[HSE06] YbY2Te3 (P-3m1): computed energy gap = 0.0 eV
[HSE06] CdAlBr4 (P-1): computed energy gap = 3.5 eV
[HSE06] CaCu3Mn2Ru2O12 (C2/m): computed energy gap = 0.3 eV
[r2SCAN] SrReF6 (Fm-3m): computed energy gap = 2.6 eV
[r2SCAN] Cs3Cm(PO4)2 (P-3m1): computed energy gap = 4.2 eV
[HSE06] SmPO4 (P6422) (remark: 4f levels left out): computed energy gap = 7.1 eV
[r2SCAN] Ba3Y2H2O5 (Imm2): computed energy gap = 4.1 eV
[r2SCAN] LiCe3Pa3S8 (R-3m): computed energy gap = 0.0 eV
[r²SCAN+U] UTiF6 (Immm): computed energy gap = 0.7 eV
[HSE06] MnSnOCl2 (Cmcm): computed energy gap = 3.6 eV
[r²SCAN+U+rVV10] Rb2TiCl4 (I4/mmm): computed energy gap = 2.0 eV
[r²SCAN+U] Rb3SrPu2O9 (Cm): computed energy gap = 1.1 eV
[GW (G0W0 from r²SCAN)] Tb2Ti2O5S2 (I4/mmm) (remark: 4f levels left out): computed energy gap = 2.5 eV
[HSE06] PrBi (Fm-3m) (remark: 4f levels left out): computed energy gap = 0.0 eV
[r2SCAN] Y12Co5Al (Immm): computed energy gap = 0.0 eV
[HSE06] CsRbSiTeSe2 (C2/m): computed energy gap = 2.5 eV
[HSE06] AgSbS2 (Pnma): computed energy gap = 2.0 eV [experiment: AgSbS2 (miargyrite, monoclinic, Cc): band gap 1.72 eV (powder, diffuse reflectance spectroscopy)]
[r2SCAN] YScB4 (P6/mmm): computed energy gap = 0.0 eV
[HSE06] KPbMnBr5 (C2/c): computed energy gap = 4.1 eV
[HSE06] RbTl2Br4 (P2/m): computed energy gap = 0.6 eV
[HSE06] KMn(CN)3 (P21/c): computed energy gap = 2.0 eV
[HSE06] Hf3GeN2 (P63/mmc): computed energy gap = 0.0 eV
[HSE06] TlPbIrO4 (Imma): computed energy gap = 0.0 eV
[HSE06] UGeTe4 (Cmc21): computed energy gap = 1.3 eV
[HSE06] NaZnHP2O7 (P-1): computed energy gap = 6.8 eV
[HSE06] Ca3MgTe4 (Cmmm): computed energy gap = 2.2 eV
[HSE06] Fr5O6At (C2/m): computed energy gap = 2.3 eV
[HSE06] Cs2ReF6 (P-3m1): computed energy gap = 4.2 eV
[HSE06] KAg2Cd2F7 (Imm2): computed energy gap = 2.6 eV
[HSE06] TlAcI4 (C2/m): computed energy gap = 3.1 eV
[HSE06] Sr2YUO6 (P21/c): computed energy gap = 4.0 eV
[HSE06] C16H12MnN2O4 (P-1): computed energy gap = 2.7 eV